DFT results

## AgC2S2O6F6 (silver(II) triflate) (P-1)
r2SCAN+D3(BJ) results
lattice parameter a: 4.887 Å
lattice parameter b: 5.041 Å
lattice parameter c: 10.89 Å
theoretical density: 2.936 g/cm^3
nearest-neighbor distance averaged over all atoms: 1.437 Å
average interlayer distance d: 10.66 Å
measured: a = 4.912, b = 5.114, c = 11.033 Å (on the paper's own axes)

## ordered WSSe0.5Te0.5 (P3m1), I-on-Te substitution (ITe) (site 2 of 2), 1-in-6 replacement
PET-OMat-S (machine-learned potential) results
remark: doubtful: it includes the strain energy of another functional's geometry
energy of substitution: 0.88 eV

## CdBr2 (cadmium bromide) (R-3m), two-dimensional crystal, layer number N = 1
rVV10 results
electron band mass: 0.36 m_0

## ordered Li2BaCd2Si1.5Ge0.5 (Cm)
PBEsol results
theoretical density: 4.990 g/cm^3
nearest-neighbor distance averaged over all atoms: 2.766 Å
lattice parameter a: 17.46 Å
lattice parameter b: 4.492 Å
lattice parameter c: 7.802 Å
conventional unit cell angle β: 98.71 °